Computed values

Te3MoO12 in R-3, (0001)-plane biaxial strain: +0.5%; optB88-vdW; strain energy per atom: 0.295 meV per atom; mean in-plane normal stress in the tension-positive convention: 0.673 GPa
CrPtS4 in P2/m, under uniaxial strain of -0.75% in the [001] direction; rev-vdW-DF2; V/N: 17.4 Å^3/atom
InAl2B3N6 in Amm2; PBE+D3(BJ); average electron effective mass: 0.46 m_0
WB4 (tungsten tetraboride) in Immm; PBEsol; frequency of the lowest Γ-point optical mode (negative values denote imaginary frequencies): 312.3 cm-1
Al4Se3S in P3m1, -0.5% biaxial strain in the (0001) plane; PBE+D3(BJ); lattice parameter along the a axis: 3.667 Å; unit cell dimension c: 16.15 Å; mass density: 3.328 g cm⁻³; average nearest-neighbor distance ⟨dNN⟩: 2.414 Å; min. Se–1NN distance: 2.436 Å; distance from selenium to the furthest atom in its first coordination sphere: 2.437 Å
TaCoAl in Cmmm, external pressure of 3 GPa; PBE; V/N: 14.1 Å^3/atom
In4GaAl2P7 in R3m, external pressure of 1 GPa; PET-OMAD-S (machine-learned potential); V/N: 22.9 Å^3/atom
ScBN2 in P-6m2; PBEsol; V/N: 10.2 Å^3/atom
bcc copper; revPBE; N(E) within ~0.2 eV of EF: 0.299 states/eV per atom; mean carrier speed at the Fermi energy: 11.17 10⁵ m/s
MgMnBr4, freestanding sheet; r²SCAN; E_vac − E_VBM: 6.64 eV
Zr3O in R32, -1% uniaxial strain along [11-20]; SevenNet-0 (machine-learned potential); V/N: 18.2 Å^3/atom; vs lab value: unstrained Zr3O (R-3c): volume 17.83 Å³/atom (diffraction)
GeS, sheet, +1.6% uniaxial strain in its plane, at right angles to a shortest lattice vector; HSE06@PBE; conduction band minimum below the vacuum level: 3.04 eV